* HgWO4 [C2/c]: PET-OMAD-S (machine-learned potential) cell volume per atom 14.2 Å³/atom [measured: volume = 13.47 Å³/atom (295 K, diffraction)]
* C2H6Hg [P21/c], using the C2H6Zn cell parameters: mBEEF electron band mass 1.30 mₑ
* Li4H16As3PC4O12 [P1]: r2SCAN+D3(BJ) (remark: doubtful: the cell isn't fully relaxed) formation energy from the elements -1.10 eV/atom
* MnCo7 [Fm-3m]: LAK N(E) within ~0.2 eV of EF 0.551 states/eV per atom, spin polarization near the Fermi level -57.14 %, maximum local spin moment 3.278 μ_B
* Pb2ZnSnS4 [Pmm2]: DFT (PBEsol) cell volume per atom 23.0 Å³/atom
* cubic perovskite LaFeO3: HSE06 hybrid DFT total magnetic moment per atom 1.00 Bohr magnetons per atom [measured: LaFeO3 (orthorhombic perovskite, Pnma): saturation moment per atom = 0.0088 μB (single crystal, in a saturating field, weak ferromagnetic moment of canted antiferromagnet)]
* paramontroseite VO2 [Pnma], under biaxial strain of -0.8% in the (010) plane: MACE-MPA-0 (machine-learned potential) (remark: doubtful: it relaxed to a cell whose proportions differ from the given one's by over 8%) cell volume per atom 11.3 Å³/atom [measured: unstrained VO2 (Pnma): volume = 11.21 Å³/atom (diffraction)]
* Mg4In2AsPN8 [Pm]: r2SCAN meta-GGA (remark: doubtful) hole effective mass (harmonic mean over directions) 1.592 mₑ